- Fe6Si2B (space group P-62m): r2SCAN meta-GGA mean atomic volume 10.7 Å³ per atom
- Ni2HfSb (space group P63/mmc): r2SCAN meta-GGA mean atomic volume 15.5 Å³ per atom
- NdBiO2Cl2 (space group P4mm): r2SCANh mean atomic volume 18.6 Å³ per atom
- SbAsTe3 (space group P21/m): r2SCAN+rVV10 mean atomic volume 31.1 Å³ per atom
- ErZnAsO (space group P4/nmm): r2SCAN meta-GGA mean atomic volume 16.8 Å³ per atom
- Sc2Hg3In3 (space group Pmmm): r2SCAN meta-GGA mean atomic volume 21.9 Å³ per atom
- V3MoO6 (space group R3): r2SCAN+U+rVV10 mean atomic volume 10.5 Å³ per atom
- alpha-Ca: r2SCAN meta-GGA mean atomic volume 43.0 Å³ per atom [observed: volume 43.34 Å³/atom (diffraction)]
- Cu2MgSnSe4 (space group I-42m): r2SCAN+rVV10 mean atomic volume 23.7 Å³ per atom
- normal spinel MgIn2O4: r2SCAN+U mean atomic volume 12.8 Å³ per atom
- ZnZr8N4 (space group I4/m): r2SCAN meta-GGA mean atomic volume 16.2 Å³ per atom
- ScInS3 (space group Cmc21): r2SCAN+rVV10 mean atomic volume 23.3 Å³ per atom
- Sr2YCu3O7 (space group Pmmm): r2SCAN meta-GGA mean atomic volume 12.4 Å³ per atom
- KCdGeAs2 (space group P-1): r2SCAN+rVV10 mean atomic volume 25.9 Å³ per atom [observed: volume 26.13 Å³/atom (173 K, diffraction)]
- epsilon-Ti2N (space group P42/mnm): r2SCAN meta-GGA mean atomic volume 12.3 Å³ per atom [observed: volume 12.37 Å³/atom (diffraction)]
- Ta2Mo (space group P4/nmm): r2SCAN meta-GGA mean atomic volume 17.1 Å³ per atom
- Ba2CdGe3 (space group C2/m): r2SCAN meta-GGA mean atomic volume 29.2 Å³ per atom
- Ag2ZrTeO6 (space group R-3): PBE0 mean atomic volume 12.3 Å³ per atom
- chalcopyrite MgGeP2: r2SCAN+rVV10 mean atomic volume 21.9 Å³ per atom
- Tm6Ni2Sn (space group Immm): DFT (PBEsol) mean atomic volume 23.2 Å³ per atom
- Y3Se2S2 (space group C2/m): r2SCAN meta-GGA mean atomic volume 25.6 Å³ per atom
- AlB2-type MgB2 (space group P6/mmm): DFT (PBEsol) mean atomic volume 9.5 Å³ per atom [observed: volume 9.68 Å³/atom (diffraction)]
- Y5BiTe4 (space group Immm): r2SCAN+rVV10 mean atomic volume 29.4 Å³ per atom
- orthorhombic Y2W3O12 (space group Pbcn): HSE06 hybrid DFT mean atomic volume 21.2 Å³ per atom